First-principles data

TaVP2O10 in P4mm by N12 => volume 11.6 Å³ per atom
BaPbTa2O6 in P4/mmm, (001)-plane biaxial strain: +1% by MACE-MPA-0 (machine-learned potential) => volume 14.1 Å³ per atom
Ga4Al3InAs6P2 in Cm by PET-OMAD-S (machine-learned potential) => formation energy -0.35 eV per atom
C4F6 in R-3m, (0001)-plane biaxial strain: +2% by r²SCAN+D3(BJ) => energy relative to the unstrained cell 0.505 meV/atom, mean in-plane stress, positive in tension 0.285 GPa
Bi2TeSe2 in C2/m by vdW-DF2 => computed band gap 0.41 eV [experiment: Bi2TeSe2 (alloy, R-3m): band gap 0.25 eV (ARPES at 10-80 K)]
La2PdNiBi2 in P-6m2, at the lattice parameters of La2PdNiSb2 by AM05 => density of states within about 0.2 eV of the Fermi level 0.602 states/eV per atom
LaFe2Ge in P63/mmc by DFT (LDA) => net magnetic moment 0.64 μB per atom
GaN4 in C2/m by PET-OMat-S (machine-learned potential) => bulk modulus 101 GPa
UCo2Si2 in P4/nmm by DFT-PBEsol (remark: without LO-TO splitting) => highest zone-center phonon frequency 430 cm⁻¹
B2 iron monoaluminide, applied [001]–[110] shear of +1.5% by r²SCAN+SOC => density of states within about 0.2 eV of the Fermi level 1.050 states/eV per atom, largest spin moment on one atom 0.888 μB, largest orbital moment on one atom, in size 0.046 μB [experiment: unstrained FeAl (Pm-3m): ordered moment 0 μB (for Fe)]
Cu4LiAl in C2/m by PET-OMAD-S (machine-learned potential) (remark: without LO-TO splitting) => highest zone-center phonon frequency 503 cm⁻¹
Pt5AlGe in P4/mmm by DFT-PBEsol (remark: without LO-TO splitting) => highest zone-center phonon frequency 253 cm⁻¹
Ga4Fe4C in I4/mmm by DFT-PBEsol => formation energy 0.22 eV per atom
In4Al3Sb7 in R3m by hybrid DFT (HSE06) => computed smallest direct gap 0.878 eV
Na3BiAs6Se12 in P-3 by MS1 => mean electron effective mass 0.32 electron masses
Ni2Se in Cmcm by rVV10 => density of states within about 0.2 eV of the Fermi level 1.212 states/eV per atom
Mg2RuCu in P4/mmm by DFT (r2SCAN) => lattice constant a 4.164 Å, lattice constant c 3.423 Å, density 5.967 g/cm³, mean distance to the nearest neighbour 2.695 Å, shortest distance from Ru to its first shell of neighbours 2.695 Å, longest distance from Ru to its first shell of neighbours 2.944 Å
MnPt4CoNi3 in Imm2 by N12 => net magnetic moment 0.85 μB per atom
Ca3Mg6Sb2NAs3 in P31m by hybrid DFT (HSE06) => formation energy -0.91 eV per atom
Co2B (dicobalt boride) in I4/mcm by DFT-PBEsol => elastic constant C13 202.2 GPa, elastic constant C33 368.8 GPa, elastic constant C44 120.8 GPa, largest spin moment on one atom 0.967 μB, Poisson's ratio (Hill average) 0.322, longitudinal speed of sound in a polycrystal 7.201 km/s [experiment: ordered moment 0.76 μB (tetragonal I4/mcm, for Co, magnetization)]
BaCoSn3 in I4mm by SevenNet-l3i5 (machine-learned potential) (remark: without LO-TO splitting) => highest zone-center phonon frequency 180 cm⁻¹
ZrTiMoO6 in Cm by PET-OMat-S (machine-learned potential) (remark: without LO-TO splitting) => highest zone-center phonon frequency 756 cm⁻¹
Ca7Bi3O2 in I4/mmm by DFT (r2SCAN) => lattice constant a 4.731 Å, lattice constant c 27.01 Å, density 5.161 g/cm³, mean distance to the nearest neighbour 2.707 Å
PdAg2O in Cmcm by optPBE-vdW => computed band gap 0.00 eV